Calculated properties

Formula, Symmetry, System, Functional, Result, experimental value
Cu2LiGe, Fm-3m, -, "r2SCAN, at 300 K with vibrations", equilibrium volume at 300 K (r2SCAN + phonons) 12.71 Å^3/atom, volume = 12.78 Å³/atom (diffraction)
nickel(III) oxyhydroxide, Cm, -, r2SCAN+U, volume per atom 8 Å^3/atom, -
tin(II) oxide, R3c, -, rev-vdW-DF2, calculated minimum direct energy gap 1.38 eV, SnO (P4/nmm): smallest direct gap = 2.27 eV
Cs2GeI4Br2, Imm2, -, r2SCAN+rVV10, volume per atom 39 Å^3/atom, -
SnHgAg2S4, I-42m, -, r2SCAN+rVV10, net spin moment 0.0 Bohr magnetons per atom, -
A15 Nb3Sn, Pm-3n, -, DFT-PBE, volume per atom 19 Å^3/atom, volume = 18.49 Å³/atom (diffraction)
β-nickel diphosphate, -, -, DFT (r2SCAN), net spin moment 0.0 Bohr magnetons per atom, -
Au3Eu, P63/mmc, -, DFT (r2SCAN), volume per atom 22 Å^3/atom, -
NaAg2TaTe4, I-42m, -, r2SCAN+rVV10, net spin moment 0.0 Bohr magnetons per atom, -
U2La2O9, P-3m1, -, DFT-PBEsol, net spin moment 0.0 Bohr magnetons per atom, -
InBiCs2I6, C2/m, -, DFT (r2SCAN), crystallographic density D_x 4.54 g cm⁻³; E_compound − E_competing phases 26 meV atom⁻¹; cohesive energy 2.42 eV atom⁻¹, -
manganese antimony telluride, R-3m, -, hybrid DFT (HSE06), calculated bandgap 0.7 eV, -
GaAgCl5, P-1, -, r2SCAN+rVV10, net spin moment 0.0 Bohr magnetons per atom, -
Mo7Co5N12, R-3, -, DFT (r2SCAN), crystallographic density D_x 8.14 g cm⁻³; cohesive energy 5.39 eV atom⁻¹; DOS at the Fermi level 0.084 per eV per atom, -
ReCrBaO6, P312, -, r2SCAN+U, maximum on-site magnetic moment 2.37 μ_B; saturation magnetic polarisation J_s 0.00 T; ferromagnetic stabilization energy relative to the lowest competing magnetic order -4 meV per magnetic atom, -
CaNaSb, P-62m, -, DFT (r2SCAN), crystallographic density D_x 3.54 g cm⁻³; cohesive energy 2.86 eV atom⁻¹, -
Mg2PbF6, Fm-3m, -, hybrid DFT (HSE06), heat of formation -3.2 eV atom⁻¹, -
Ni2MnMgSi2, P21/m, -, DFT (r2SCAN), E_AFM − E_FM at the same geometry -71.2 meV per magnetic atom; change in ferromagnetic stabilization energy per 1% increase in volume -0.44 meV per magnetic atom; volume expansion with ferromagnetically aligned spins relative to antiferromagnetically aligned spins -0.07 %; FM/AFM ratio of local magnetic moment magnitudes 0.96, -
Fe2AgLiO4, P-3m1, -, r2SCAN+U, net spin moment 0.0 Bohr magnetons per atom, -
FeVO5P, P-1, -, r2SCAN+U, volume per atom 11 Å^3/atom, -
anti-CdCl2-type cesium monoxide, -, -, vdW-DF3-opt2, calculated minimum direct energy gap 1.62 eV, "smallest direct gap = 2.2 eV (powder, 4.2 K, optical absorption)"
Sr2BC3N3, R3m, -, DFT (r2SCAN), calculated bandgap 3.4 eV, -
LaCN2Cl, Pnma, -, DD-r2SCANH with spin-orbit coupling, minimum direct energy gap less the fundamental gap with the dielectric-dependent hybrid DD-r²SCANH 0.36 eV, -
TiCsF4, P4/nmm, -, r2SCAN+U, heat of formation -3.6 eV atom⁻¹, -
boric oxide, Fmm2, -, DFT (r2SCAN), net spin moment 0.0 Bohr magnetons per atom, -
Na5LaSe4, I222, -, r2SCAN+rVV10, volume per atom 29 Å^3/atom, -
Tl2BF5, I-42m, -, DFT (r2SCAN), heat of formation -2.4 eV atom⁻¹, -
LiHoC2N4, C2/m, -, r2SCAN+rVV10, heat of formation -0.9 eV atom⁻¹, -
SrCs4Cl6, R-3c, compare: mixture, DFT-PBE, equilibrium volume V_0 (GGA-PBE) 40.35 Å^3/atom; formation energy ΔE_f at the Perdew–Burke–Ernzerhof level -2.169 eV atom⁻¹, -
TiNi2Na2O5, P-1, -, r2SCAN+U, volume per atom 10 Å^3/atom, -
CrSn2, C2/c, no spin, DFT-PBE, compression modulus 95 GPa, -
AuCs2ICl6, C2/m, -, r2SCAN+rVV10, G-modulus 5 GPa; Young modulus 13 GPa, -